Simulation summary

AgRhO$_2$ in P6$_3$/mmc, #194 | DFT (PBEsol) | volume: 12.6 Å³ per atom
Pd2Ni5 in C2/m, (100) surface, 12.0 Å film | MEAM (force field) | surface energy: 1.95 J/m²
HfTiN$_2$ (11$\bar{2}$0) surface in P$\bar{6}$m2, #187, 9.2 Å thick film | DFT (PBE) | work function: 3.84 eV
GeSi$_2$N$_4$ in Pm, #6, neutral N-site vacancy (VN) (site 2 of 8), 28-atom simulation cell, with respect to the elemental phases | DFT (PBEsol) | formation energy: 3.66 eV
TiSiO$_4$ in Pmn2$_1$, #31 | DFT (PBE) | lattice constant a: 2.827 Å | lattice constant b: 8.981 Å | lattice constant c: 4.421 Å | density: 4.141 g/cm³ | mean distance to the nearest neighbour: 1.836 Å | shortest distance between two atoms: 1.797 Å
MgSiN$_2$ in R3m, #160 | DFT (PBEsol) | lattice constant a: 3.075 Å | lattice constant c: 15.90 Å
Ag in Fm$\bar{3}$m, #225, Pd substitutional (PdAg), substitution level 1/27 | r2SCAN meta-GGA (remark: doubtful: it includes the strain energy of another functional's geometry) | substitution energy: -0.22 eV
FeB-type TiSi (010) surface, 10.9 Å thick film | DFT (PBEsol) | surface energy: 2.19 J/m²
TaNb$_3$Al$_{12}$ in Pmmm, #47 | DFT (PBE) | density of states within about 0.4 eV of the Fermi level: 0.165 states/eV per atom
MnPtSb, (110) film, approx. thickness 11 Å, Cu instead of the outermost Mn | DFT (PBE) | density of states within about 0.2 eV of the Fermi level: 0.438 states/eV per atom | spin polarisation near the Fermi level: 36.05 % | largest spin moment on one atom: 3.846 μB
MnP-type NiSi (100) surface in Pnma, #62, 10.4 Å thick film | revPBE | work function: 4.62 eV; vs measured: NiSi (Pnma): work function = 4.7 eV
Ba$_3$ZrTi$_2$O$_9$ in Amm2, #38 | r2SCAN meta-GGA | lattice constant a: 12.06 Å | lattice constant b: 5.834 Å | lattice constant c: 5.871 Å
Mo in Im-3m, (110) surface, 13.4 Å film | DFT (PBE) | mean distance to the nearest neighbour: 2.679 Å | distance between the film's outermost nuclei: 10.99 Å | shortest distance between two atoms: 2.650 Å
MnNiTi2O6 in R3, Cr incorporated on the Ni sublattice, 1-in-4 replacement | DFT (PBE) | lattice constant a: 5.099 Å | lattice constant c: 14.10 Å | mean distance from the doped site to its 6 nearest neighbours: 2.024 Å | change in volume per atom: 0.222 %
Au2In3Sb in R3m, Cd substituting for In (site 1 of 3), 1 in 12 | DFT (PBEsol) (remark: doubtful) | density of states within about 0.4 eV of the Fermi level: 0.327 states/eV per atom
AlScInN$_3$ in P3m1, #156, neutral N-site vacancy (VN) (next to 3 In and 3 Sc), 24-atom simulation cell, with respect to the elemental phases | AM05 (remark: doubtful: it includes the strain energy of another functional's geometry) | formation energy: 2.96 eV
ScZrCo$_2$In in Cmmm, #65 | DFT-LDA | formation energy: -0.42 eV per atom
SnGeSSe in Pmc2$_1$, #26, sheet, 2-layer slab | DFT-LDA | electron effective mass: 0.48 electron masses
LiBi in P4/mmm, #123 | rSCAN | computed band gap: 0.00 eV; vs measured: band gap = 0 eV (a metal, no gap)
Li$_2$ScBiS$_4$ (010) surface in C2/m, #12, 5.7 Å thick film | DFT (PBE) | mean distance to the nearest neighbour: 2.472 Å | distance between the film's outermost nuclei: 4.080 Å | shortest distance between two atoms: 2.350 Å
MnP-type PdGe in Pnma, (010) surface, 7.2 Å film | DFT (PBEsol) | density of states within about 0.4 eV of the Fermi level: 0.437 states/eV per atom
KYS$_2$ (11$\bar{2}$0) surface in R$\bar{3}$m, #166, 6.1 Å thick film | HSE06 hybrid DFT | ionization energy: 4.88 eV
VCr$_2$O$_6$ in P4$_2$/mnm, #136 | RPBE | magnetic moment: 0.56 μB per atom
Ni$_3$S$_2$, (10-11) film, approx. thickness 8 Å, Cr instead of the outermost Ni | DFT-LDA | magnetic moment: 0.60 μB per atom